1. LaPdAuZn (space group R3m): SevenNet-l3i5 (machine-learned potential) (remark: without LO-TO splitting) highest optical phonon frequency at Γ 171 1/cm
2. MoIr3 (space group P63/mmc), +1.5% biaxial strain in the (0001) plane: PET-OMat-S (machine-learned potential) (remark: without LO-TO splitting) highest optical phonon frequency at Γ 209 1/cm
3. Na3Ag3Sb2 (space group R-3m), +2% uniaxial strain along [0001], other dimensions held: MACE-MPA-0 (machine-learned potential) (remark: without LO-TO splitting) highest optical phonon frequency at Γ 190 1/cm
4. CdIn2GeSbAs3 (space group Cm), -0.75% [010] uniaxial strain: DFT-r2SCAN (remark: without LO-TO splitting) highest optical phonon frequency at Γ 250 1/cm
5. Au3In (space group Pm-3m): PET-MAD-S 1.6 (machine-learned potential) (remark: without LO-TO splitting) highest optical phonon frequency at Γ 127 1/cm
6. LaRu2B2 (space group I4/mmm): PET-OMAD-S (machine-learned potential) (remark: without LO-TO splitting) highest optical phonon frequency at Γ 556 1/cm
7. AuCuSb (space group F-43m), in the AuSnSb lattice: DFT (LDA) (remark: without LO-TO splitting) highest optical phonon frequency at Γ 91 1/cm
8. RbKF2 (space group R-3m): DFT-PBEsol (remark: without LO-TO splitting) highest optical phonon frequency at Γ 250 1/cm
9. β-CoGa, applied [001]–[110] shear of +6.75%: SevenNet-l3i5 (machine-learned potential) (remark: without LO-TO splitting) highest optical phonon frequency at Γ 292 1/cm
10. monoclinic wolframite-type CuWO4 (space group P2/c), +1% biaxial strain in the (010) plane: DFT-HSE06 (remark: not the ground state; without LO-TO splitting) highest optical phonon frequency at Γ 958 1/cm; vs observed: unstrained CuWO4 (P-1): highest zone-centre phonon = 905.9 cm⁻¹ (single crystal, Raman scattering)
11. MgCuAl (space group Imma), P = 20 GPa: DFT-PBEsol (remark: without LO-TO splitting) highest optical phonon frequency at Γ 560 1/cm
12. rocksalt GaSb: PET-MAD-S 1.6 (machine-learned potential) (remark: without LO-TO splitting) highest optical phonon frequency at Γ 105 1/cm; vs observed: GaSb (zinc blende, F-43m): highest zone-centre phonon = 225.6 cm⁻¹ (Raman scattering)
13. Pb2CdSn2S5 (space group R-3m), -1.5% (0001) biaxial strain: DFT-PBEsol (remark: without LO-TO splitting) highest optical phonon frequency at Γ 242 1/cm
14. Sc2CdIn (space group Fm-3m): AM05 (remark: without LO-TO splitting) highest optical phonon frequency at Γ 204 1/cm
15. WFe2 (space group Fd-3m): DFT-PBEsol (remark: without LO-TO splitting) highest optical phonon frequency at Γ 365 1/cm
16. LiRuF6 (space group P312): DFT-HSE06 (remark: without LO-TO splitting) highest optical phonon frequency at Γ 675 1/cm